tetragonal Zn4SSe2Te in P-4m2, tetragonal | MACE-MPA-0+D3(BJ) (machine-learned potential) | atomic volume: 23.3 A^3/atom
triclinic C10H12N2O8S2 in P-1, triclinic | r2SCAN+D3(BJ) | atomic volume: 10.1 A^3/atom; vs lab value: volume = 10.53 Å³/atom (diffraction)
wurtzite mercuric sulfide in P63mc, hexagonal | vdW-DF-cx | atomic volume: 26.1 A^3/atom; vs lab value: HgS (F-43m): volume = 25.05 Å³/atom (diffraction)
triclinic C2H8ClNOSi in P-1, triclinic | HSE06+D3(BJ) | atomic volume: 10.8 A^3/atom
Al5NAs2P2 in R3m | rVV10 | atomic volume: 19.9 A^3/atom
triclinic HfZrPdS6 in P1, triclinic, -2% isotropic strain within the (010) plane | r2SCAN+D3(BJ) | atomic volume: 20.4 A^3/atom
rock-salt yttrium mononitride in Fm-3m, cubic, uniaxial [001] strain of +0.75% | MACE-MPA-0 (machine-learned potential) | atomic volume: 14.9 A^3/atom; vs lab value: unstrained YN (Fm-3m): volume = 14.50 Å³/atom (diffraction)
AuCu3-type UPb3 in Pm-3m | DFT-r2SCAN (remark: not the ground state; doubtful: the cell isn't fully relaxed) | atomic volume: 26.9 A^3/atom; vs lab value: volume = 27.36 Å³/atom (diffraction)
orthorhombic C2N2Se in Cmce, orthorhombic | r2SCAN+rVV10 | atomic volume: 20.2 A^3/atom; vs lab value: C2N2Se (Pbca): volume = 20.38 Å³/atom (diffraction)
tetragonal Zn2LaSi2 in P4/mmm, tetragonal | PET-OMAD-S (machine-learned potential) | atomic volume: 18.0 A^3/atom
monoclinic SrCaPd2Al4Si2 in C2, monoclinic, +1.2% isotropic strain within the (100) plane | DFT-PBEsol | atomic volume: 18.9 A^3/atom
Mg6SeS2Te3 in P31m, +1% biaxial strain in the (0001) plane | MACE-MPA-0+D3(BJ) (machine-learned potential) | atomic volume: 28.4 A^3/atom
monoclinic Sb2RuFeO6 in Cm, monoclinic, uniaxial [100] strain of -1.5% | DFT-PBEsol | atomic volume: 12.9 A^3/atom
trigonal CaRhO6Br in P312, trigonal, +2.4% isotropic strain within the (0001) plane | DFT-r2SCAN | atomic volume: 12.7 A^3/atom
HfSnS3Se in Cm, -2.4% uniaxial strain along [010] | rev-vdW-DF2 | atomic volume: 23.4 A^3/atom
cubic carbon disulphide (CS2) in Pa-3, cubic, P = 1.5 GPa | rVV10 | atomic volume: 22.8 A^3/atom